Simulation summary

(021) YB2C4 surface [Cmmm]; r²SCAN; surface energy per unit area: 1.70 J m⁻²
CdSc2O4 [Pnma]; r²SCAN; calculated EP at the smallest direct gap: 0.00 eV
TaOsP [Pnma], (101) surface; r²SCAN; electron work function: 4.18 eV
Nd3S4 [I-42d]; r2SCAN+rVV10; cell volume per atom: 22.6 Å³ per atom; vs experimental value: Nd3S4 (I-43d): volume 22.13 Å³/atom (diffraction)
Nd4Ga2O9 [P21/c]; HSE; cell volume per atom: 15.6 Å³ per atom
tetragonal Cu2CdGeSe4; HSE; magnetization M: 0.00 μB/atom
(001) Th2As3S surface [Pmma]; r2SCAN+rVV10; electron work function: 4.62 eV
ordered Hf2BeGe0.5Si0.5Te [Pmm2]; r2SCAN+rVV10; theoretical density: 10.09 g cm⁻³; E_compound − E_competing phases: 7 meV/atom; cohesive energy (E_coh): 5.59 eV per atom; density of states at the Fermi level: 0.16 per eV per atom
Fe8Os5Ir3Al31 [Pmm2]; r²SCAN; elastic shear modulus: 127 GPa; E: 308 GPa
Ta2ZnC [P63/mmc]; r²SCAN; cell volume per atom: 14.2 Å³ per atom
BaSnGeSbAs [P42]; HSE; calculated E_gap: 0.44 eV
ZrSn3O8 [Immm]; HSE; calculated E_gap: 3.56 eV
CaAg6 [I4/mmm]; GGA-PBEsol; phonon contribution to the resistivity at T = 300 K along the best-conducting axis: 5.21 μΩ·cm; electrical resistivity anisotropy ratio (max/min): 1.39; phonon-limited electrical resistivity at 77 K from the Ziman formula: 1.16 μΩ·cm; phonon-limited (1/ρ)(dρ/dT) at T = 300 K: 0.346 % per K; Drude scattering time τ at 300 K: 21.2 fs; PBEsol plasma energy: 6.33 eV
TlGaAl2As4 [I-42m]; r2SCAN+rVV10; magnetization M: 0.00 μB/atom
KTeO3 [Fm-3m], gap: G0W0; the Bethe-Salpeter equation (on r2SCAN's bands, from G0W0's gap); calculated first bright exciton energy (based on the G0W0 gap): 2.10 eV
Ba2La2Nd2Mg3HfTa2O18 [P21/c]; r²SCAN; formation energy: -3.45 eV per atom
ZnSe [F-43m], temperature: 300, grain: 20; Boltzmann equation in PET-MAD, on a structure that the potential relaxed and DFT didn't; off-diagonal share of the lattice thermal conductivity at 300 K in an MLIP-based BTE calculation: 0.96 %; MLIP-BTE ratio of four-phonon to total scattering for heat-conducting modes at T = 300 K: 15.8 %; Λ50 at 300 K (phonon BTE, MLIP): 139.7 nm; lattice thermal conductivity along the a axis at 300 K from the Boltzmann transport equation with a machine learning interatomic potential: 21.61 W m⁻¹ K⁻¹; MLIP-based phonon thermal conductivity in the b direction at 300 K from Boltzmann transport theory: 21.61 W m⁻¹ K⁻¹; lattice thermal conductivity along [001] at 300 K obtained by solving the BTE with MLIP force constants: 21.61 W m⁻¹ K⁻¹; vs experimental value: thermal conductivity 18 W/(m K) (polycrystal, CVD), thermal conductivity 18 W/(m K) (300 K, CVD material)
Cs4TlPb2BiO6 [P21]; HSE; calculated E_gap: 2.40 eV
PbTe [P63/mmc], temperature: 300, bands: hse06, carriers: holes, doping: 19; AMSET without the carriers' screening of phonons (r2SCAN's bands fitted to HSE06's, with spin-orbit coupling); μp at 300 K from AMSET: 1360 cm²/Vs; AMSET-calculated p-type mobility at 300 K along the axis with the second-highest mobility: 1889 cm²/Vs; polar optical phonon (POP) fraction of intrinsic hole scattering at 300 K: 99 %; 1/τ_POP (holes, pure crystal, 300 K): 22.3 per ps; hole drift mobility μ computed using AMSET at a carrier density of 10¹⁹ cm⁻³ and 300 K: 295 cm²/Vs; p-type conductivity at p = 10¹⁹ cm⁻³ and 300 K (AMSET): 473 S/cm; vs experimental value: PbTe (NaCl type, Fm-3m): hole mobility 0.075 m²/(V s) (300 K, approximate value)
Al4AsP3 [Amm2], (124) surface; r2SCAN+rVV10; surface energy per unit area: 1.11 J m⁻²
CaMnSi2O6 [C2/c]; r2SCAN+U, with HSE06's ε∞; εs: 8.9
(10-13) ScTaN2 surface [P63/mmc]; r²SCAN; electron work function: 3.00 eV
Ni2Ir2Cu [C2/m]; r2SCAN+rVV10; average interband ε2 from 800 to 2500 nm: 64.8; volume-normalized absorption cross-section of a small spherical particle in water, averaged over λ = 700–1350 nm: 2.7 μm² per μm³; volume-normalized absorption cross-section of a small spherical particle in water, averaged over λ = 400–700 nm: 9.1 μm² per μm³
Nb3TeIBr3Cl3 [Cm]; r2SCAN+rVV10; theoretical density: 4.91 g cm⁻³; E_compound − E_competing phases: 41 meV/atom; cohesive energy (E_coh): 4.15 eV per atom